Task: estimate the GGA-PBEsol result for GeSi₃ (P2/m, #10).
Answer: V/N 20.6 Å³ per atom

Measurements on RbBe2BO3F2 (R32) find a volume of 12.53 Å³/atom (293 K, diffraction).
Q: What does SevenNet-l3i5 (machine-learned potential) give for RbBe₂BO₃F₂ (R32, #155)?
A: The V/N is 13.2 Å³ per atom.

Q: What does LDA give for Ba₂ZrTiO₆ (Fm-3m, #225) (under 10 GPa)?
A: The V/N is 12.6 Å³ per atom.

Task: estimate the MACE-MPA-0 (machine-learned potential) result for MoPt₅ (Cm, #8).
Answer: V/N 15.6 Å³ per atom

Q: What does PET-OMAD-S (machine-learned potential) give for LaY₅O₉ (Cm, #8) (+1.6% (001) biaxial strain)?
A: The V/N is 14.3 Å³ per atom.

Task: estimate the GGA-PBE result for Mg₄SeTe₃ (I-42m, #121).
Answer: V/N 33.0 Å³ per atom

Q: What does GGA-PBEsol give for RhCo₂Ni (P4/mmm, #123)?
A: The V/N is 11.3 Å³ per atom.

Task: estimate the PET-OMat-S (machine-learned potential) result for Hf2TiVO8 (C2/m) (-0.8% biaxial strain in the (001) plane).
Answer: V/N 11.6 Å³ per atom

Q: What does PET-OMAD-S+D3(BJ) (machine-learned potential) give for NaLaTi2O6 (P4/mmm) (-1.6% uniaxial strain along [110])?
A: The V/N is 11.3 Å³ per atom.

Task: estimate the LDA result for InAlAsP (Pmm2, #25).
Answer: V/N 23.5 Å³ per atom

Measurements on unstrained SiO2 (P42/mnm) find a volume of 7.77 Å³/atom (300 K, diffraction).
Q: What does GGA-PBEsol give for stishovite (SiO₂) (P4₂/mnm, #136) ([110] axis strained uniaxially by -3.6%)?
A: The V/N is 7.6 Å³ per atom.

Q: What does PET-OMAD-S (machine-learned potential) give for AgB₃P₃ (Pm, #6)?
A: The V/N is 16.5 Å³ per atom.

Task: estimate the GGA-PBE result for SnSi₄C₅ (P3m1, #156).
Answer: V/N 11.7 Å³ per atom

Task: estimate the GGA-PBEsol result for Ag₆InSn (P4/mmm, #123) ([001] axis strained uniaxially by +2%).
Answer: V/N 18.0 Å³ per atom

Q: What does GGA-PBEsol give for CdZnH2F2 (Cmmm) (at 5 GPa)?
A: The V/N is 10.8 Å³ per atom.

Task: estimate the PBE+U result for MgCoGeO₄ (Pnma, #62).
Answer: V/N 11.3 Å³ per atom

Task: estimate the GGA-PBE result for CuMnTe₂ (R-3m, #166).
Answer: V/N 22.2 Å³ per atom

As measured, unstrained Te (P3221) has a volume of 33.77 Å³/atom (diffraction).
Q: What does LDA give for trigonal Te (P3₁21, #152) ([1-100] axis strained uniaxially by -2%)?
A: The V/N is 31.1 Å³ per atom.

In the lab, unstrained CuGaO2 (R-3m) shows a volume of 11.32 Å³/atom (diffraction).
Q: What does AM05 give for 2H-CuGaO₂ (P6₃/mmc, #194) (+1.6% (0001) biaxial strain)?
A: The V/N is 11.4 Å³ per atom.

When SnS (Pnma) is measured, the volume is 24.54 Å³/atom (diffraction).
Task: estimate the GGA-PBEsol result for SnS (P-6m2, #187).
Answer: V/N 23.2 Å³ per atom

In experiments on GeO2 (P42/mnm) at ambient pressure, the volume is 9.21 Å³/atom (diffraction).
Task: estimate the PET-OMat-S (machine-learned potential) result for rutile GeO₂ (P4₂/mnm, #136) (under 10 GPa).
Answer: V/N 9.3 Å³ per atom

Q: What does GGA-PBEsol give for NaH₆SeO₆F (R3, #146)?
A: The V/N is 8.6 Å³ per atom.

Task: estimate the EAM (force field) result for Ni₂Cu₅ (C2/m, #12) (+1.2% (001) biaxial strain).
Answer: V/N 11.7 Å³ per atom

When MgTa2O6 (P42/mnm) is measured, the volume is 11.38 Å³/atom (diffraction).
Q: What does PET-MAD-S 1.6 (machine-learned potential) give for trirutile MgTa₂O₆?
A: The V/N is 11.4 Å³ per atom.

Q: What does optB88-vdW give for ZrSSe (P3m1, #156)?
A: The V/N is 24.2 Å³ per atom.

Q: What does rigid-ion Morse (force field) give for BaSrZr₂O₆ (Amm2, #38) (remark: doubtful)?
A: The V/N is 14.6 Å³ per atom.

Q: What does r²SCAN give for RbPbI₂Br (Pmmm, #47) (under 3 GPa)?
A: The V/N is 39.2 Å³ per atom.

Q: What does GGA-PBEsol give for YLuO3 (P3m1) (+0.8% uniaxial strain along [0001])?
A: The V/N is 12.8 Å³ per atom.

Q: What does PET-MAD-S 1.6 (machine-learned potential) give for BaAg₂Ga (R-3m, #166)?
A: The V/N is 26.3 Å³ per atom.

Task: estimate the GGA-PBEsol result for Mn3Fe3Ni2 (P4mm) (remark: doubtful).
Answer: V/N 10.4 Å³ per atom

In the lab, HfCo2 (Fd-3m) shows a volume of 13.68 Å³/atom (diffraction).
Q: What does GGA-PBEsol give for HfCo2 (Fd-3m)?
A: The V/N is 12.9 Å³ per atom.

Q: What does LDA give for Mg₃Zn₂O₅ (R-3m, #166) (under 2 GPa)?
A: The V/N is 9.2 Å³ per atom.